Computed values

formula, space group, case, measured, functional, remark, result
CaZrAl2Pb2, I4mm, -, -, PET-MAD-S 1.6 (machine-learned potential), without LO-TO splitting, highest Γ-point phonon frequency 276 1/cm
CoNiAl2, P4/mmm, -, -, PW91, -, DOS within ~0.4 eV of EF 0.544 states/eV per atom
BaSn5, P6/mmm, -, "a = 5.37, c = 7.097 Å (hexagonal, single crystal, 300 K, single-crystal X-ray diffraction)", r2SCAN, -, cell length a 5.396 Å; c 7.230 Å; density ρ 6.657 g/cc; average nearest-neighbor distance ⟨dNN⟩ 3.142 Å; mean separation ⟨d⟩ between tin and its 4 closest neighbors 3.148 Å
RhF3, R-3c, "(11-20) surface, 4.9 Å thick film", -, PBEsol, -, E_surf 1.14 J/m2
ordered Ga0.6Al0.4P, R3m, "(11-20) surface, 7.8 Å thick film", -, PBE, -, E_surf 0.80 J/m2
Ga2AlP3, P3m1, "neutral Cu interstitial, supercell size: 24 atoms", -, PBE+U, -, theoretical largest spacing between adjacent energy levels near the Fermi level 1.015 eV; theoretical ε(lowest unoccupied) − ε(highest occupied) 0.000 eV
ordered GaP0.6As0.4, I-4m2, "(100) surface, 5.9 Å thick film", -, PBE, -, average nearest-neighbor distance ⟨dNN⟩ 2.397 Å; z_max − z_min of the slab's atomic positions 4.545 Å; smallest interatomic separation 2.363 Å
ordered SnPtSe1.5S2.5, -, nanosheet, -, PET-OMAD-S (machine-learned potential), -, formation energy -0.41 eV/atom
CGeSi14, P-4m2, "neutral O interstitial, 32-atom cell, from the pure elements", -, SCAN, doubtful: it includes the strain energy of another functional's geometry, formation energy -3.14 eV
CrGaS2Br2, Pmm2, "nanosheet, 1 ML", -, PBE, doubtful, EA 5.57 eV
Ti4CN3, Pm-3m, "Nb dopant on a Ti site (next to 6 N), Nb doping level: 25%", -, PBEsol, -, cell length a 4.274 Å; mean dopant-site bond length (CN = 6) 2.137 Å; relative variation of the volume per atom 3.406 %
Ti2NbN3, I4/mmm, -, -, PET-OMat-S (machine-learned potential), -, volume 10.2 Å³ per atom
Cd5HgS6, Pm, "neutral Cd vacancy (site 3 of 5), supercell size: 24 atoms", -, PBEsol, doubtful, total spin magnetic moment of the cell 0.140 μ_B; maximum atom-resolved spin moment 0.034 μ_B
InY2AlN4, P3m1, -, -, HSE06@PBE, -, theoretical band gap Eg 2.09 eV
BaAl4, I4/mmm, "neutral Ba vacancy, 25-atom cell, Ba-rich", -, PBE, doubtful: it includes the strain energy of another functional's geometry, formation energy 3.20 eV
GeSiN2O, P21, "S dopant on a N site (next to 2 Ge and 1 Si), S doping level: 12.5%", -, LDA, -, total spin magnetic moment of the cell 1 μ_B; maximum atom-resolved spin moment 0.283 μ_B
ordered AlAs0.75P0.25, P-43m, -, -, PBE0, -, theoretical band gap Eg 2.75 eV
ordered Al0.5Ga1.5O3, Pm, -, -, PBEsol, -, density ρ 5.494 g/cc; average nearest-neighbor distance ⟨dNN⟩ 1.915 Å; cell length a 5.427 Å; length of lattice vector b 3.115 Å; c 6.204 Å; β angle of the conventional unit cell 106.9 degrees
Na4SeSO8, F222, "Cl dopant on an O site (4-fold site), 1/16 substitution", -, LDA, doubtful: it includes the strain energy of another functional's geometry, substitution energy 1.19 eV
Fe2Co5, -, "film, in (100) orientation,, t_film ≈ 8 Å, surface ∥ parent {310}_cubic, outermost Fe → Ru", -, PW91, -, E_vac − EF 4.58 eV
K2NiF4-type Rb2CdCl4, -, "(100) surface, 7.8 Å thick film", -, PBEsol, -, EA 2.90 eV
Cs2O, R-3m, "neutral Cs vacancy, supercell size: 36 atoms", -, PBE, -, total spin magnetic moment of the cell 1 μ_B; maximum atom-resolved spin moment 0.150 μ_B
ordered CdS0.5Se0.5, P3m1, "(11-20) surface, 4.3 Å thick film", -, HSE06@PBE, -, ionization energy 6.67 eV
ordered GeS0.5Se0.5, Pmc21, "nanosheet, thickness of 4 layers", "GeS0.5Se0.5 (alloy, Pnma): ionisation energy = 5.6 eV (XPS)", HSE06@PBE, doubtful, ionization energy 4.52 eV
ordered Mg2Ge0.5Si0.5O4, P3m1, "Ag dopant on a Mg site (site 2 of 2), Ag doping level: 25%", -, PBE, -, cell length a 6.253 Å; c 4.916 Å; mean dopant-site bond length (CN = 6) 2.385 Å; relative variation of the volume per atom 7.137 %
CoAg, R-3m, "(11-20) surface, 9.5 Å thick film", -, PBE, -, E_surf 1.01 J/m2
scheelite-type ZrSiO4, -, "(001) surface, 7.8 Å thick film", -, HSE06@PBE, -, theoretical lowest direct bandgap 6.375 eV
pyrite-type PtSb2, Pa-3, "In substituting for Sb, 1 in 16", -, PBE, -, DOS within ~0.4 eV of EF 0.316 states/eV per atom
MoPBr, -, sheet, -, PBE, -, cell length a 3.260 Å; out-of-plane distance between the outermost atoms 3.419 Å
ordered TiTa0.5Nb0.5Co6, I4/mmm, -, -, PBEsol, -, DOS within ~0.4 eV of EF 1.196 states/eV per atom; mixing energy relative to TiNbCo6 and TiTaCo6 in the P4/mmm structure 0.048 meV atom⁻¹
2H-SnS2, -, -, "smallest direct gap = 2.88 eV (CdI2 type (C6), direct transition, optical absorption)", HSE06@PBE, -, theoretical lowest direct bandgap 2.545 eV
MgZnGeO4, I212121, "neutral Mg vacancy, 28-atom cell", -, PBE, -, average outward displacement of the defect's nearest neighbors 0.124 Å; displacement d_max of the most displaced host atom 0.285 Å